Simulation summary

Within r2SCAN50, SiP (silicon phosphide) (P3̄m1, no. 164) is found to have a computed smallest direct gap of 4.918 eV. Measurements on SiP (Cmc21) find a band gap of 1.71 eV. Within DFT-LDA, Al₅N₂As₃ (I4̄m2, no. 119) (using the Ga₅N₂As₃ cell parameters) is found to have a computed smallest direct gap of 0.922 eV. CuCdGaS3 (Cm) (+3% biaxial strain in the (001) plane, other dimensions held) was studied in HLE16, where its computed smallest direct gap equals 1.159 eV. Cd₃SSe₂ (Imm2, no. 44) was studied in r2SCAN+SOC, where its computed smallest direct gap equals 1.080 eV. Within PBE0, ZnCdSn₂P₃Sb (P1, no. 1) is found to have a computed smallest direct gap of 1.550 eV. Al₂PSb (P4̄m2, no. 115) (ε_biax = +2% in the (110) plane) was studied in optPBE-vdW, where its computed smallest direct gap equals 0.620 eV. LiNbO3-type zinc metagermanate (shear strain of +3.6% between the [11̄00] and [112̄0] directions) was studied in GGA-PBEsol, where its computed smallest direct gap equals 1.618 eV. CdMg₂S₂Se (R3m, no. 160) was studied in GW (G0W0@r2SCAN), where its computed smallest direct gap equals 3.001 eV. InAl₃PAs₃ (Pmm2, no. 25) (under 8 GPa pressure) was studied in GW (G0W0@PBEsol), where its computed smallest direct gap equals 1.767 eV. Within HSE, BaMgZrSe₄ (P4/nbm, no. 125) (ε_biax = +0.8% in the (001) plane) is found to have a computed smallest direct gap of 3.398 eV, an E_strain of 0.635 meV per atom and a half-trace of the in-plane stress tensor (compression negative) of 0.385 GPa. Sc₂PbTiO₆ (R3, no. 146) ((0001) biaxial strain, ε_∥ = +3.6%, ε_⊥ = 0) was studied in r²SCAN, where its computed smallest direct gap equals 2.972 eV. InGa₂BN₄ (R3m, no. 160) was studied in HSE, where its computed smallest direct gap equals 2.099 eV. Within r²SCAN, ScGa₂AlN₄ (P4̄2m, no. 111) (ε_biax = -2.4% in the (100) plane) is found to have a computed smallest direct gap of 3.385 eV. Within evGW0@r2SCAN, Cu₂CdSiS₂Se₂ (Fmm2, no. 42) (under 1 GPa pressure) is found to have a computed smallest direct gap of 1.478 eV. Within HSE, ZnPbP₂ (I4̄2d, no. 122) (ε_biax = +1% in the (001) plane) is found to have a computed smallest direct gap of 0.514 eV, an E_strain of 1.381 meV per atom and a half-trace of the in-plane stress tensor (compression negative) of 0.972 GPa. Fr₂CuAgO₄ (Amm2, no. 38) (uniaxial strain ∥ [100]: +3%, transverse dimensions constant) was studied in HSE, where its computed smallest direct gap equals 3.019 eV, its E_strain equals 9.763 meV per atom and its stress along the uniaxial loading direction (positive for tension) equals 4.174 GPa. Cs₂CdTe₂ (Ibam, no. 72) (using the Fr₂CdTe₂ cell parameters) was studied in TPSSh, where its computed smallest direct gap equals 2.731 eV. Within HSE, CdGaAsS (R3m, no. 160) ((0001) biaxial strain, ε_∥ = +2%, ε_⊥ = 0) is found to have a computed smallest direct gap of 1.190 eV. GaAl₃N₄ (C2/m, no. 12) (ε_biax = -1.5% in the (001) plane) was studied in HSE, where its computed smallest direct gap equals 5.350 eV. In the lab, Al0.75Ga0.25N (alloy, wurtzite, P63mc) shows a band gap of 5.25 eV (film, 300 K, deep-UV photoluminescence). Within r²SCAN, Ge₃TiO₈ (P2/m, no. 10) is found to have a computed smallest direct gap of 1.838 eV. Al₆N₅P (P31m, no. 157) was studied in HSE, where its computed smallest direct gap equals 4.434 eV. Within evGW@r2SCAN, MgGaAlSeSTe₂ (P1, no. 1) (ε_biax = +1% in the (010) plane) is found to have a computed smallest direct gap of 3.566 eV. Cu₂HgGeTe₂SSe (Cm, no. 8) was studied in HSE (remark: doubtful), where its computed smallest direct gap equals 0.513 eV. In2AlGaB2N6 (P1) (at 1.5 GPa) was studied in HSE, where its computed smallest direct gap equals 3.197 eV.